Computed values

Cd5ZnO6 [C2/m]
functional: DFT-HSE06
calculated lowest direct bandgap: 1.07 eV
calculated Eg^SOC: 1.02 eV
experiment: Cd5ZnO6 (alloy, Fm-3m): band gap 1.09 eV (film, ARPES)

CaSnSe2 [R-3m]
functional: DFT-r2SCAN
heat of formation: -1.32 eV/atom

LuCuO2 [R-3m]
functional: r2SCAN+rVV10
magnetic moment per atom: 0.00 Bohr magnetons per atom

Sr2MnSi2O7 [P-421m]
functional: DFT-r2SCAN
heat of formation: -3.05 eV/atom